Simulation summary

crystal  space group  system  expt.  method  calculated VBM–CBM gap [eV]
MgCdZn2S4  Amm2  -  -  HSE06@PBE  3.0
WSSe  R3m  -  WSSe (R3m): optical gap = 1.77 eV (film, 1 layer, 295 K, micro-photoluminescence peak)  rev-vdW-DF2  0.8
Cd$_{3}$Pb  R$\bar{3}$m, #166  -  -  PBE  0.0
Al$_{2}$Ge$_{4}$O$_{11}$  P$\bar{1}$, #2  uniaxial [010] strain of +0.5%  -  HSE06@PBE  4.2
NaZnCO3F  P-6m2  at 4 GPa  -  vdW-DF-cx  2.2
TlI  Fm-3m  -  TlI (Cmcm): band gap = 2.8 eV  GW (G₀W₀@PBE)  3.3
GeSiN2O  Cm  -  -  PBE+D3  3.6
NaAgZnO2  I4mm  at 7.5 GPa  -  PBE  0.0